{"formula": "GaFe3O6", "sg": "R3", "xc": "PBE", "magnetization M [Bohr magnetons per atom]": 0.50}
{"formula": "SnPtHf", "sg": "F-43m, #216", "xc": "r2SCAN", "wavenumber of the lowest-lying optical phonon at the Brillouin zone centre (negative if imaginary) [cm^-1]": 152.7}
{"formula": "beta-trisilicon tetranitride", "case": "+1.6% uniaxial strain along [0001]", "experiment": "unstrained Si3N4 (c (cubic), Fd-3m): band gap = 4.8 eV", "xc": "PBE", "calculated Eg^dir [eV]": 4.215}
{"formula": "FeScCl₆", "case": "two-dimensional crystal, +1% biaxial strain in its plane", "xc": "PBEsol", "remark": "doubtful", "electron effective mass [m0]": 3.49}
{"formula": "cubic calcium titanium trioxide", "case": "at 4 GPa", "experiment": "CaTiO3 (cubic perovskite, Pm-3m) at ambient pressure: a = 3.85 Å (pseudocubic); CaTiO3 (orthorhombic, Pnma) at ambient pressure: density = 4.1 g/cm³", "xc": "r2SCAN", "a-axis lattice constant [angstrom]": 3.833, "density ρ [g/cm³]": 4.008, "mean nearest-neighbor separation [angstrom]": 2.075, "shortest Ti–neighbor distance in the first coordination shell [angstrom]": 1.917, "longest Ti–X distance (X = first-shell neighbor) [angstrom]": 1.917, "ΔV/V0 [%]": -1.956}
{"formula": "ordered Ge₀.₅Si₀.₅O₂", "sg": "P-3m1, #164", "case": "at 4 GPa", "xc": "PBE", "calculated energy gap [eV]": 3.98}
{"formula": "AgTe₃", "sg": "Im-3m, #229", "experiment": "AgTe3 (phase not stated): band gap = 0 eV (a metal, no gap)", "xc": "revPBE+D3(BJ)", "calculated energy gap [eV]": 0.00}
{"formula": "Nb₂TaCN₂", "sg": "Cm, #8", "xc": "SevenNet-l3i5 (machine-learned potential)", "remark": "without LO-TO splitting", "maximum zone-center phonon frequency (no LO-TO splitting) [cm^-1]": 613}
{"formula": "triiron tetraoxide", "sg": "F-43m, #216", "experiment": "Fe3O4 (Fd-3m): ordered moment = 3.82 μB (single crystal, for Fe, 298 K, A (tetrahedral) site, 1.2% Ti, room temperature uncertain)", "xc": "PBEsol", "DOS near EF (about ±0.4 eV) [states/eV per atom]": 0.773, "spin polarization ratio near the Fermi energy [%]": -31.82, "largest atomic spin magnetic moment [μ_B]": 3.415}
{"formula": "Li3AsO4", "sg": "Pmn21", "case": "+1.5% biaxial strain in the (001) plane", "xc": "PBE", "longest Li–X distance (X = first-shell neighbor) [angstrom]": 2.061, "strain perpendicular to the (001) plane [%]": -0.875}
{"formula": "ordered Sc₀.₅In₀.₂₅Al₀.₂₅N", "sg": "P2/m, #10", "xc": "LDA", "arithmetic mean of the Voigt and Reuss shear moduli [GPa]": 137.4, "Hill Young's modulus EH [GPa]": 342.8, "Poisson's ratio (Hill)": 0.248, "isotropic aggregate VP [km s⁻¹]": 8.537, "polycrystalline transverse sound velocity [km s⁻¹]": 4.945}
{"formula": "B1 lead monosulfide", "case": "-1.5% uniaxial strain along [001]", "xc": "LDA", "total energy per atom referenced to zero strain [meV/atom]": 2.964, "uniaxial stress (tension positive) [GPa]": -2.509}
{"formula": "Zr2AlC MAX phase", "sg": "P63/mmc", "case": "-2% biaxial strain in the (0001) plane", "xc": "r2SCAN", "DOS near EF (about ±0.2 eV) [states/eV per atom]": 0.323, "total energy per atom referenced to zero strain [meV/atom]": 13.62, "half-trace of the in-plane stress tensor (compression negative) [GPa]": -6.450}
{"formula": "ordered YSc₁.₅Al₀.₅N₃", "sg": "Cm, #8", "xc": "rev-vdW-DF2", "hole effective mass mh* harmonically averaged over directions [m0]": 0.517}
{"formula": "ordered Sn₀.₇₅Ge₀.₂₅S₀.₂₅Se₁.₇₅", "case": "two-dimensional crystal, +1% biaxial strain in its plane", "xc": "HSE06+D3(BJ)", "calculated Eg^dir [eV]": 1.292}
{"formula": "dolomite-type Mg₀.₅Cd₀.₅CO₃", "experiment": "volume = 10.30 Å³/atom (diffraction)", "xc": "PBEsol", "mean atomic volume [Å3/atom]": 10.3}
{"formula": "ordered BiSbS₁.₅Te₁.₅", "sg": "R3m, #160", "case": "+3% biaxial strain in the (001) plane", "xc": "r2SCAN+D3(BJ)", "hole effective mass mh* harmonically averaged over directions [m0]": 0.216}
{"formula": "TaHfC₂", "sg": "P2/m, #10", "experiment": "TaHfC2 (alloy, Fm-3m): Young's modulus = 549 GPa (95.7% dense)", "xc": "MACE-MPA-0 (machine-learned potential)", "arithmetic mean of the Voigt and Reuss shear moduli [GPa]": 231.3, "Hill Young's modulus EH [GPa]": 564.0, "Poisson's ratio (Hill)": 0.219, "isotropic aggregate VP [km s⁻¹]": 6.891, "polycrystalline transverse sound velocity [km s⁻¹]": 4.133, "θD^el [K]": 598.7}
{"formula": "ReCrO₆", "sg": "P4mm, #99", "xc": "PET-OMat-S (machine-learned potential)", "remark": "doubtful: it relaxed to a cell whose proportions differ from the given one's by over 8%", "wavenumber of the lowest-lying optical phonon at the Brillouin zone centre (negative if imaginary) [cm^-1]": -137.2}
{"formula": "GeSi5", "sg": "Imm2", "xc": "PBE", "calculated Eg^dir [eV]": 1.058}
{"formula": "VHf₃O₈", "sg": "Immm, #71", "xc": "PBEsol", "density ρ [g/cm³]": 8.456, "mean nearest-neighbor separation [angstrom]": 1.988, "a-axis lattice constant [angstrom]": 6.248, "length of lattice vector b [angstrom]": 6.696, "c lattice constant [angstrom]": 6.706, "mean bond length between the V site and its 6 nearest neighbours [angstrom]": 1.956}
{"formula": "Nb₂CN", "sg": "R-3m, #166", "case": "+1% biaxial strain in the (10-10) plane", "xc": "SevenNet-0 (machine-learned potential)", "total energy per atom referenced to zero strain [meV/atom]": 2.674, "half-trace of the in-plane stress tensor (compression negative) [GPa]": 3.770}
{"formula": "AgLiCl₂", "sg": "R-3m, #166", "case": "-2% uniaxial strain along [0001]", "xc": "PBEsol", "electron effective mass [m0]": 0.37}
{"formula": "3R-silver indium oxide", "experiment": "smallest direct gap = 3.0 eV (3-layer polytype, powder, diffuse reflectance)", "xc": "HSE06@PBE", "calculated Eg^dir [eV]": 2.463}
{"formula": "AlGa₄InAs₆", "sg": "R3, #146", "xc": "PET-OMat-S+D3(BJ) (machine-learned potential)", "arithmetic mean of the Voigt and Reuss shear moduli [GPa]": 35.74, "Hill Young's modulus EH [GPa]": 90.36, "C11 [GPa]": 115.2, "C12 [GPa]": 45.95, "C13 [GPa]": 28.98, "C33 [GPa]": 136.2}
{"formula": "CdGe₂Br₆", "sg": "P-3m1, #164", "xc": "vdW-DF", "calculated Eg^dir [eV]": 2.490}
{"formula": "cadmium difluoride", "case": "two-dimensional crystal, +2% biaxial strain in its plane", "xc": "HSE06", "calculated Eg^dir [eV]": 5.859}
{"formula": "Sn₆Cu₅Au", "sg": "C2/m, #12", "case": "+1% uniaxial strain along [100]", "xc": "SevenNet-l3i5 (machine-learned potential)", "mean atomic volume [Å3/atom]": 20.1}
{"formula": "NiCo₂Si₃", "sg": "P-3m1, #164", "xc": "LDA (VWN)", "DOS near EF (about ±0.2 eV) [states/eV per atom]": 0.474}
{"formula": "B2 AlSc", "xc": "PBEsol", "DOS near EF (about ±0.2 eV) [states/eV per atom]": 0.408, "mean magnitude of the group velocity on the Fermi surface [10⁵ m/s]": 4.488, "direction-averaged Drude plasma frequency [eV]": 3.481, "⟨ρλ⟩ (orientational average) [10⁻¹⁶ Ω m²]": 20.06}
{"formula": "spinel Sn3N4", "sg": "Fd-3m", "case": "at 3 GPa", "xc": "LDA", "mean atomic volume [Å3/atom]": 12.5}
{"formula": "Ti₂ZrV₂N₅", "sg": "Cm, #8", "xc": "PBE", "ΔEf [eV/atom]": -1.39}